triclinic RbCdYBr₅Cl (P1), +1% strain applied along the [001] axis by PBEsol (remark: without LO-TO splitting) -> highest Γ-point phonon frequency 248 1/cm
rhombohedral Pb₄SSe₂Te (R3m), at p = 4 GPa by r2SCAN (remark: without LO-TO splitting) -> highest Γ-point phonon frequency 215 1/cm
tetragonal AgLi₂PS₄ (I-42m) by PBEsol (remark: without LO-TO splitting) -> highest Γ-point phonon frequency 523 1/cm
CrB-type NbB (Cmcm), +3% shear strain between [001] and [010] by r2SCAN (remark: without LO-TO splitting) -> highest Γ-point phonon frequency 626 1/cm
orthorhombic MgZr₃N (Pmmm), -3.6% [100] uniaxial strain, lateral dimensions fixed by PBEsol (remark: without LO-TO splitting) -> highest Γ-point phonon frequency 616 1/cm
rhombohedral NaH₃N₃C₃O₃Cl (R3m), under biaxial strain of -0.75% in the (0001) plane by PBEsol (remark: without LO-TO splitting) -> highest Γ-point phonon frequency 3108 1/cm
cubic ZrCu₂Sn (Fm-3m) by HSE12 (remark: without LO-TO splitting) -> highest Γ-point phonon frequency 186 1/cm
4H-ZnS, +1.2% strain applied along the [11-20] axis by PBEsol (remark: without LO-TO splitting) -> highest Γ-point phonon frequency 336 1/cm; vs measured: unstrained ZnS (F-43m): highest zone-centre phonon 277 cm⁻¹ (Raman scattering at room temperature)
SrSe4 (C2/c) by HISS (remark: doubtful: this method may have relaxed the cell to another structure than the given one; without LO-TO splitting) -> highest Γ-point phonon frequency 278 1/cm
orthorhombic WOF₃ (Cmcm) by r²SCAN+rVV10 (remark: without LO-TO splitting) -> highest Γ-point phonon frequency 871 1/cm
MgZnRh2N2 (P4/mmm) by r2SCAN (remark: without LO-TO splitting) -> highest Γ-point phonon frequency 719 1/cm
orthorhombic PdIrGeSi (Cmmm) by SevenNet-l3i5 (machine-learned potential) (remark: doubtful: it relaxed to a cell whose proportions differ from the given one's by over 8%; without LO-TO splitting) -> highest Γ-point phonon frequency 436 1/cm
A15 V3Pd (Pm-3n) by r2SCAN (remark: without LO-TO splitting) -> highest Γ-point phonon frequency 284 1/cm
trigonal Sn₃SeS₅ (P3m1), under biaxial strain of -0.75% in the (0001) plane by r²SCAN+D3(BJ) (remark: without LO-TO splitting) -> highest Γ-point phonon frequency 362 1/cm
cubic MnCo₂Ge (Fm-3m), (001)-plane biaxial strain: -4.5%, cell clamped out of plane by r2SCAN (remark: without LO-TO splitting) -> highest Γ-point phonon frequency 334 1/cm
rhombohedral BaIrF₆ (R-3m) by SevenNet-l3i5 (machine-learned potential) (remark: without LO-TO splitting) -> highest Γ-point phonon frequency 576 1/cm
tetragonal Sr₂MgZn (P4mm) by PBEsol (remark: without LO-TO splitting) -> highest Γ-point phonon frequency 195 1/cm
tetragonal LaRu₂GeP (I4mm), under biaxial strain of +2% in the (001) plane by r2SCAN (remark: without LO-TO splitting) -> highest Γ-point phonon frequency 330 1/cm
monoclinic SnHfO₃ (P2₁/m) by PBEsol (remark: without LO-TO splitting) -> highest Γ-point phonon frequency 662 1/cm
Tl2SrPbBr6 (R3) by PBEsol (remark: without LO-TO splitting) -> highest Γ-point phonon frequency 144 1/cm
rhombohedral In₃Al₄Sb₇ (R3m) by PET-OMAD-S (machine-learned potential) (remark: without LO-TO splitting) -> highest Γ-point phonon frequency 314 1/cm
AuRhCuZn (F-43m) by PET-OMat-S (machine-learned potential) (remark: without LO-TO splitting) -> highest Γ-point phonon frequency 193 1/cm
rhombohedral NaLi₂BiI₆ (R3), under biaxial strain of +1.5% in the (0001) plane by PBEsol (remark: without LO-TO splitting) -> highest Γ-point phonon frequency 214 1/cm
rhombohedral SnBi₂Se₂Te₂ (R3m), under biaxial strain of -0.8% in the (0001) plane by GFN1-xTB (tight binding) (remark: without LO-TO splitting) -> highest Γ-point phonon frequency 206 1/cm